Computed values

With PET-OMAD-S (machine-learned potential), we obtain for InMg<sub>5</sub> (P4/mmm) an atomic volume of 22.5 Å³/atom.
Calculations on GaNaO<sub>8</sub>Se<sub>2</sub> (C2/m) with LDA yield an atomic volume of 12.3 Å³/atom.
With GGA-PBEsol, we obtain for Cd2HgZnTe3S (Pmm2) an atomic volume of 29.9 Å³/atom.
Calculations on CdF<sub>6</sub>Si (R-3) (-2% (10-10) biaxial strain) with GGA-PBEsol yield an atomic volume of 12.4 Å³/atom.
With optB88-vdW, we obtain for As<sub>6</sub>Ba<sub>2</sub>Ca<sub>3</sub>Sr (R32) an atomic volume of 31.1 Å³/atom.
Calculations on Bi3InS6 (R3m) (+4.5% biaxial strain in the (0001) plane) with PET-MAD-S 1.6+D3(BJ) (machine-learned potential) yield an atomic volume of 25.9 Å³/atom.
With LDA, we obtain for RuN2 (Pnnm) an atomic volume of 8.5 Å³/atom.
Calculations on 3R graphite (carbon) (under an applied pressure of 4.5 GPa) with GFN1-xTB (tight binding) yield an atomic volume of 7.7 Å³/atom. Experiment gives C (R-3m) at ambient pressure a volume of 8.74 Å³/atom (diffraction).
With HSE, we obtain for Ga<sub>2</sub>In<sub>2</sub>N<sub>5</sub>Sc (R3m) an atomic volume of 13.6 Å³/atom.
Calculations on phosphorus trifluoride (PF<sub>3</sub>) (Ama2) (under an applied pressure of 1 GPa) with HSE06+D3(BJ) yield an atomic volume of 16.2 Å³/atom.
With GGA-PBEsol, we obtain for Hf<sub>5</sub>Hg (P4/mmm) an atomic volume of 21.2 Å³/atom.
Calculations on PbSi2CGe2 (P3m1) with PBEsol+D3(BJ) yield an atomic volume of 20.0 Å³/atom.
With r²SCAN, we obtain for As<sub>3</sub>Ba<sub>2</sub>Fe<sub>2</sub>Rh<sub>2</sub>Sb (C2) an atomic volume of 21.6 Å³/atom.
With GGA-PBEsol, we obtain for indium tantalate (InTaO<sub>4</sub>) (I4<sub>1</sub>/a) an atomic volume of 11.4 Å³/atom. As measured, InTaO4 (P2/c) has a volume of 11.98 Å³/atom (diffraction).
With r²SCAN+D4, we obtain for Hg<sub>2</sub>Mg<sub>3</sub>S<sub>4</sub>Se (R3m) an atomic volume of 24.4 Å³/atom.
With r²SCAN, we obtain for InN<sub>6</sub>Sc<sub>2</sub>Y<sub>3</sub> (Cmmm) an atomic volume of 13.4 Å³/atom.
With r²SCAN, we obtain for CrTi<sub>4</sub> (I4/m) an atomic volume of 16.0 Å³/atom.
With LDA, we obtain for magnesium metasilicate (MgSiO<sub>3</sub>) (R3c) an atomic volume of 8.2 Å³/atom. Experiment gives MgSiO3 (Pbca) a volume of 10.41 Å³/atom (diffraction).
With SevenNet-0 (machine-learned potential), we obtain for MnP-type nickel germanide (+3% uniaxial strain parallel to [010]) an atomic volume of 13.7 Å³/atom. Measurements on unstrained NiGe (Pnma) find a volume of 13.40 Å³/atom (diffraction).
With GGA-PBEsol, we obtain for wurtzite cadmium selenide (P6<sub>3</sub>mc) (-0.5% (10-10) biaxial strain) an atomic volume of 28.1 Å³/atom. When unstrained CdSe (P63mc) is measured, the volume is 28.05 Å³/atom (diffraction).
With GGA-PBEsol, we obtain for AlIn<sub>2</sub>PSb<sub>2</sub> (P3m1) an atomic volume of 29.5 Å³/atom.
With GGA-PBEsol, we obtain for ScAl3N4 (R3m) an atomic volume of 11.4 Å³/atom.
Calculations on S<sub>3</sub>Se<sub>3</sub>Sn<sub>2</sub>V (R3) (-1.2% (0001) biaxial strain) with r²SCAN+D3(BJ)-ATM+SOC yield an atomic volume of 23.0 Å³/atom.
With r²SCAN+SOC, we obtain for Ga<sub>2</sub>N<sub>2</sub>NbSn<sub>3</sub> (P3m1) an atomic volume of 19.4 Å³/atom.
Calculations on Sn<sub>5</sub>Sr (P6/mmm) with optB86b-vdW yield an atomic volume of 28.4 Å³/atom.
Calculations on Pd<sub>2</sub>ScZn<sub>3</sub> (P6/mmm) with HSEsol yield an atomic volume of 15.8 Å³/atom.
Calculations on Cd<sub>2</sub>Hg<sub>3</sub>Se<sub>8</sub>Zn<sub>3</sub> (P3m1) with r²SCAN yield an atomic volume of 26.7 Å³/atom.
Calculations on Mo<sub>3</sub>NbTa (I4mm) with MS1 yield an atomic volume of 16.3 Å³/atom.
With LDA, we obtain for PdSbV (F-43m) (under an applied pressure of 2.5 GPa) an atomic volume of 18.2 Å³/atom.
Calculations on Al<sub>2</sub>AsGa<sub>3</sub>Sb<sub>4</sub> (Imm2) (-1.5% uniaxial strain parallel to [010]) with GGA-PBEsol yield an atomic volume of 27.3 Å³/atom.
With GGA-PBEsol, we obtain for Ca3Mg2Al (P4/mmm) an atomic volume of 28.2 Å³/atom.
Calculations on Cu<sub>2</sub>Ga<sub>2</sub>ScY (P-3m1) with GGA-PBEsol yield an atomic volume of 17.3 Å³/atom.